Computed values

## Ba2Ru2N3F3 in Fmm2, -1.6% uniaxial strain along [100]
PBE results
volume: 19.5 Å³/atom

## MgPbS2 in P4/mmm
r2SCAN results
formation energy: -0.98 eV/atom

## In3AlSb2As2 in R3m
r2SCAN+rVV10 results
remark: doubtful: it includes the strain energy of another functional's geometry
formation energy: -0.26 eV/atom

## As₂AlB₃N₆ in P3m1
r2SCAN+D4 results
density of states within about 0.4 eV of the Fermi level: 0.172 states/eV per atom

## Co₂OTe in P3m1
PBEsol results
formation energy: -0.29 eV/atom

## LuCr₃B₄O₁₂ in R32
PBE+U results
net magnetic moment: 0.45 μB/atom

## Mg₃CdZn₂O₆ in Cm
PBEsol+D3(BJ) results
computed band gap: 1.28 eV

## Ta₂V₃CN₄ in P3m1, -1.2% biaxial strain parallel to (101̄0)
PBE results
computed band gap: 0.00 eV

## Ti₂NbTa₂C₅ in R3m
r2SCAN results
volume: 10.8 Å³/atom

## NiAgCu₂ in Pmm2
PET-OMat-S (machine-learned potential) results
formation energy: 0.14 eV/atom

## RuCo₃GeSi₃ in R3
PET-OMat-S (machine-learned potential) results
bulk modulus: 196 GPa

## NaCl-type MgSe
MACE-MPA-0 (machine-learned potential) results
shear modulus (Hill average): 42.11 GPa
Young's modulus (Hill average): 103.1 GPa
elastic constant C11: 115.7 GPa
elastic constant C12: 35.50 GPa
elastic constant C44: 43.50 GPa

## NaMgHI₂ in P2/m
PBE+D3(BJ) results
formation energy: -0.95 eV/atom

## ScGaGeSiO7 in P1, -3% biaxial strain in the (001) plane
r2SCAN results
hole mass (harmonic mean over directions): 1.530 m_e
energy relative to the unstrained cell: 16.23 meV/atom
mean in-plane stress, positive in tension: -7.904 GPa

## monoclinic Ag₂CO₃
r2SCAN results
lattice constant a: 3.174 Å
lattice constant b: 9.658 Å
lattice constant c: 4.906 Å
density: 6.101 g/cm³
mean distance to the nearest neighbour: 1.599 Å
β of the conventional cell: 93.60 °
experiment: a = 4.852, b = 9.553, c = 3.255 Å (diffraction structure refinement, on the paper's own axes), density 6077 kg/m³ (298 K)

## Mg₂Cd₄S₃Se₃ in P3m1, at p = 6 GPa
LDA results
hole mass (harmonic mean over directions): 0.365 m_e

## InBNSb in R3m
SevenNet-0 (machine-learned potential) results
remark: doubtful: it relaxed to a cell whose proportions differ from the given one's by over 8%
bulk modulus: 59 GPa

## La₂PbHfO₆ in R3̄, at p = 4 GPa
PBE results
computed smallest direct gap: 2.592 eV

## CaLaFe2O6 in Fm-3m
PBE results
bulk modulus: 166 GPa

## Mg₃PAs in Pmm2, +3% biaxial strain parallel to (001)
PBEsol results
lowest optical phonon at the zone centre (negative if imaginary): 101.3 cm⁻¹

## KCuNiF5 in Imma
PBE+U results
net magnetic moment: 0.12 μB/atom

## Sn2Si3Ge5 in R3m
HSEsol results
computed band gap: 0.20 eV

## ZrGe2SiO8 in Immm
PBE results
formation energy: -2.18 eV/atom

## NaLaSn2O6 in I-42m
MACE-MPA-0 (machine-learned potential) results
lowest optical phonon at the zone centre (negative if imaginary): -138.5 cm⁻¹